[r2SCAN meta-GGA] orthorhombic Sc2SiSe (Cmcm): volume = 19.2 Å³/atom
[HSE06 hybrid DFT] rhombohedral hafnium molybdenum nitride HfMoN2 (R-3m): volume = 10.8 Å³/atom
[optB86b-vdW] ScSbS3 (C2/m): volume = 22.9 Å³/atom
[r2SCAN+rVV10] tetragonal Zr-Co-Ga compound ZrCoGa5 (P4/mmm): volume = 15.7 Å³/atom
[r2SCAN+rVV10] tetragonal calcium cadmium selenide Ca2Cd3Se5 (I-4m2): volume = 30.9 Å³/atom
[HSE06 hybrid DFT] ZnMoO4 (P2/c): volume = 11.0 Å³/atom [measured: ZnMoO4 (P-1): volume = 14.27 Å³/atom (diffraction)]
[r2SCAN+rVV10] monoclinic cesium strontium tantalum iodide Cs15SrTa8I48 (C2): volume = 41.8 Å³/atom
[r2SCAN meta-GGA] hexagonal Er-Pd-Tl compound ErPdTl (P-62m): volume = 21.5 Å³/atom [measured: volume = 21.24 Å³/atom (diffraction)]
[r2SCAN+rVV10] trigonal strontium niobium oxide Sr5Nb4O15 (P-3m1): volume = 13.2 Å³/atom [measured: Sr5Nb4O15 (P-3c1): volume = 13.30 Å³/atom (293 K, diffraction)]
[r2SCAN+rVV10] scheelite-type KReO4: volume = 16.3 Å³/atom [measured: volume = 16.92 Å³/atom (diffraction)]
[r2SCAN+rVV10] Sc3GaO6 (Ia-3), no spin: volume = 11.3 Å³/atom
[r2SCAN meta-GGA] tetragonal Zr-Ni-Ga compound Zr2NiGa8 (P4/mmm): volume = 16.4 Å³/atom
[r2SCAN meta-GGA] SrNiIn4 (Cmcm): volume = 23.5 Å³/atom
[r2SCAN+rVV10] orthorhombic La2Te2S (Pnma): volume = 31.8 Å³/atom
[r2SCAN meta-GGA] triclinic Ag8Os(BC2N2)(BC4N4)7(CN)N (P1): volume = 18.3 Å³/atom
[r2SCAN meta-GGA] rhombohedral lithium tantalum oxide Li7TaO6 (R3): volume = 9.1 Å³/atom
[r2SCAN meta-GGA] trigonal AgIn11(PF6)12 (P-3m1): volume = 14.8 Å³/atom
[DFT-LDA] orthorhombic Ni2Si: volume = 10.3 Å³/atom [measured: volume = 10.92 Å³/atom (diffraction)]
[r2SCAN meta-GGA] cubic hafnium iridium hydride Hf2Ir6H (Fm-3m): volume = 13.8 Å³/atom
[r2SCAN meta-GGA] AuCu3-type TmIn3: volume = 23.9 Å³/atom [measured: volume = 22.10 Å³/atom (diffraction)]
[r2SCAN meta-GGA] orthorhombic Fe-Ni-Pt compound Fe3Ni3Pt2 (Fmmm): volume = 12.4 Å³/atom
[r2SCAN+rVV10] MnPt2Se6 (C2/m): volume = 22.4 Å³/atom
[r2SCAN meta-GGA] lanarkite-type Pb2MoO5: volume = 17.5 Å³/atom [measured: volume = 16.98 Å³/atom (diffraction)]
[r2SCANh] glaserite-type Rb3NaRu2O8: volume = 17.9 Å³/atom
[r2SCAN meta-GGA] tetragonal scandium tantalum germanide ScTaGe (P4/nmm), ISPIN = 1: volume = 18.9 Å³/atom
[DFT (PBEsol)] hexagonal titanium gallium oxide Ti2GaO (P63/mmc): volume = 12.5 Å³/atom
[DFT-LDA] monoclinic scandium sulfide Sc5S2 (C2/c): volume = 18.7 Å³/atom
[r2SCAN meta-GGA] Nb5C2 (C2/c): volume = 14.8 Å³/atom
[r2SCAN meta-GGA] tetragonal thorium manganese silicide ThMn2Si2 (I4/mmm): volume = 17.6 Å³/atom [measured: volume = 16.97 Å³/atom (diffraction)]
[r2SCAN meta-GGA] cubic Ti-Ir compound TiIr31 (Pm-3m), ISPIN = 1: volume = 14.2 Å³/atom
[r2SCAN meta-GGA] orthorhombic gadolinium tin oxide Gd2SnO5 (Pnma): volume = 14.7 Å³/atom
[r2SCAN meta-GGA] Heusler Pd2ZrAl (Fm-3m): volume = 16.6 Å³/atom